crystal, symmetry, case, method, remark, result, measured
C, "R-3m, rhombohedral", "2D sheet, 3 layers", LAK, -, work function 4.27 eV, "C (graphene, P63/mmc): work function = 4.39 eV (monolayer, threshold X-PEEM)"
ordered Mo0.5W0.5Co2, "F-43m, cubic", "neutral cobalt-on-molybdenum antisite (Co(Mo)), 24-atom cell, from the pure elements", SevenNet-0 (machine-learned potential), -, defect formation energy 0.71 eV, -
Hf3Se5Te, "Cm, monoclinic", "2D sheet, 1 layer", PBE+D3(BJ), -, cleavage energy 0.42 J/m2, -
FePdAs2Se2, "P21, monoclinic", -, GGA-PBEsol, -, elastic Debye temperature 425.4 K, -
Al6P4SbAs, "Cm, monoclinic", -, PET-MAD-S 1.6+D3(BJ) (machine-learned potential), -, energy of formation -0.58 eV/atom, -
Ge2SSe, P21/m, "sheet, 1 layer", rev-vdW-DF2, -, cleavage energy 0.50 J/m2, -
KO, P-62m, "Cl substituting for O (site 1 of 2), 1 in 18", GGA-PBE, -, net spin moment of the cell 1 μB; largest spin moment on one atom 0.147 μB, -
CrTaO4, "Cmmm, orthorhombic", "neutral chromium-on-tantalum antisite (Cr(Ta)), under -3% of biaxial strain in the (001) plane ({001} on the underlying tetragonal axes), 24-atom cell", GGA-PBE, -, mean outward shift of the defect site's first shell of neighbours -0.006 Å; largest shift of a host atom 0.108 Å, -
Ag3In3Sn2, "P3m1, trigonal", "zinc-on-indium substitution (Zn(In)) (next to 9 In and 3 Sn), 1 in 12", DFT-LDA, doubtful, substitution energy 0.40 eV, -
L21 VFe2Al, -, "zinc-on-iron substitution (Zn(Fe)), 1 in 16", r2SCAN meta-GGA, -, substitution energy 1.08 eV, -
InGaSSe, R3m, "sheet, 1 layer", PBE+D3, -, cleavage energy 0.28 J/m2, -
double perovskite Ba2MgWO6, Fm-3m, "neutral O vacancy, 30-atom cell", GGA-PBEsol, -, mean outward shift of the defect site's first shell of neighbours 0.033 Å; largest shift of a host atom 0.094 Å, -
YHg, "Pm-3m, cubic", -, DFT-LDA, -, density of states within about 0.4 eV of the Fermi level 0.959 states/eV per atom, -
WGeSi, "I4mm, tetragonal", "(100)-oriented surface, 9.9 Å film", GGA-PBE, -, surface energy 2.24 J/m2, -
ordered Cd0.25Zn0.75S, "P3m1, trigonal", "neutral missing zinc atom (v(Zn)) (site 1 of 3), 32-atom cell", GGA-PBE, -, mean outward shift of the defect site's first shell of neighbours 0.031 Å; largest shift of a host atom 0.057 Å, -
corundum-type Ga2O3, -, "(0001)-oriented surface, 9.1 Å film", WC, doubtful: it includes the strain energy of another functional's geometry, surface energy 0.98 J/m2, -
MnSe2, "Pa-3, cubic", "(001)-oriented surface, 5.8 Å film", r2SCAN meta-GGA, not the ground state, net moment 1.04 μB/atom, -
ordered WGe0.75Si1.25, "Amm2, orthorhombic", "neutral missing tungsten atom (v(W)) (next to 1 Ge and 9 Si), 24-atom cell", r2SCAN meta-GGA, -, mean outward shift of the defect site's first shell of neighbours -0.037 Å; largest shift of a host atom 0.058 Å, -
1T-TaS2, -, "2D sheet, 2 layers", r2SCAN meta-GGA, -, work function 5.15 eV, TaS2 (P-3m1): work function = 5.2 eV
HfZrO4, Pc, "(010) surface, 15.9 Å film", GGA-PBE, -, surface energy 1.23 J/m2, -
Ni4TiGeO8, F-43m, "N substituting for O (next to 1 Ge), 12.5% N", PBE+U, not the ground state, computed widest gap near the Fermi level 2.039 eV; computed gap between filled and empty levels 0.000 eV, -
ordered Hg0.5Zn0.5S, "P3m1, trigonal", "(11-20)-oriented surface, 5.9 Å film", SevenNet-0 (machine-learned potential), -, surface energy 0.21 J/m2, -
ordered CdS0.25Se0.75, "Cm, monoclinic", -, HSE06 hybrid DFT, -, computed smallest direct gap 1.707 eV, -
TiSi, -, "(010) film, about 9 Å thick, with Cu for the outermost Si", GGA-PBE, -, computed band gap 0.00 eV, -